First-principles data

formula & symmetry & system & functional & remark & calculated energy gap [eV] & measured \\
\hline
gadolinium copper silicide GdCu$_{2}$Si$_{2}$ & I4/mmm & (100)-oriented surface, 5.9-Å-thick slab & r²SCAN & - & 0.00 & - \\
SnNa$_{2}$I$_{2}$Cl$_{2}$ & Cmmm & - & HSE & - & 2.94 & - \\
La$_{3}$RhAu intermetallic & - & thin (110)-oriented layer, thickness ≈ 12 Å, indices referred to the ordered cell & HSE & - & 0.00 & - \\
Pd$_{2}$CoGeSb$_{7}$ & P1 & - & HSE & - & 0.00 & - \\
strontium copper gallium nitride SrCuGaN & P4/nmm & - & HSE & - & 0.00 & - \\
LaIrAl$_{2}$ intermetallic & R3m & (11$\bar{2}$0)-oriented surface, 6.5-Å-thick slab & HSE & - & 0.00 & - \\
Hf5Co4Zn & P4/mmm & - & HISS & - & 0.00 & - \\
rhombohedral SbSiTe3 & R-3 & - & rVV10 & - & 0.26 & band gap 0.6 eV (powder, optical absorption edge) \\
Ca2Fe2Ge2N & C2/m & (010) surface, 5.9 Å film & WC & - & 0.00 & - \\
HgCu$_{2}$GeS$_{4}$ & Fmm2 & - & PBEsol0 & - & 1.77 & HgCu2GeS4 (high-temperature orthorhombic, Pmn21): band gap 1.6 eV \\
NiPS & P21/c & - & SOGGA & - & 0.00 & - \\
BaCaPb & P4/nmm & (001) surface, 8.4 Å film & evGW0@r2SCAN & - & 0.86 & - \\
Bi$_{2}$TeSe$_{3}$Cl$_{8}$ & P1 & - & evGW0@PBEsol & - & 2.74 & - \\
zirconium carbide Zr$_{3}$C$_{2}$ & R$\bar{3}$m & - & HSE & - & 0.00 & - \\
LaCuGa$_{3}$ intermetallic & Fmm2 & - & HSE & - & 0.00 & LaCuGa3 (I4mm): band gap 0 eV (a metal, no gap) \\
CdZn4S2Te3 & R3m & - & HSE & - & 1.33 & - \\
NbMoSiGe3 & Amm2 & - & r2SCAN-L & - & 0.00 & - \\
CaB$_{2}$SnO$_{6}$ & R$\bar{3}$ & - & HSE & - & 5.90 & - \\
FeRuZn$_{6}$ intermetallic & Cmcm & - & HSE & not the ground state & 0.00 & - \\
MoW2Mn6Si3 & C2/m & - & r²SCAN & - & 0.00 & - \\
HfSc$_{3}$C$_{2}$S$_{2}$(11$\bar{2}$0) surface & P3m1 & 8.5-Å-thick slab & GGA-PBEsol & - & 0.00 & - \\
BaHg$_{2}$ intermetallic & Imma & (110)-oriented surface, 10.8-Å-thick slab & r2SCAN+D3(BJ)+SOC & - & 0.00 & - \\
Ni3CuAl2 & P4/mmm & (110) surface, 4.1 Å film & HSE & - & 0.00 & - \\
ZnCd$_{4}$S$_{4}$Te & I$\bar{4}$m2 & - & HSE & - & 1.28 & - \\
double perovskite WNiCa$_{2}$O$_{6}$(010) surface & - & 8.3-Å-thick slab & HSEsol & - & 3.15 & - \\
V$_{2}$K$_{2}$H$_{3}$FCl$_{4}$ & Fmmm & - & N12 & - & 0.00 & - \\
vanadium tungsten silicide VW$_{4}$Si$_{3}$ & I4/mcm & (100)-oriented surface, 9.6-Å-thick slab & HSE12s & - & 0.00 & - \\
Li2PdZnO4 & P2/m & - & QSGW & - & 2.92 & - \\
zirconium ruthenium palladium silicide Zr$_{2}$Ru$_{3}$PdSi$_{3}$ & Amm2 & - & HSE12 & - & 0.00 & - \\
MgAs$_{2}$O$_{6}$ & P$\bar{3}$1m & - & HSE & - & 5.36 & - \\
Pt2Ga2Al & P-3m1 & - & MS-PBEl & - & 0.00 & - \\
Sr$_{6}$Pt$_{2}$Au intermetallic & P$\bar{3}$1m & - & HSE & - & 0.00 & - \\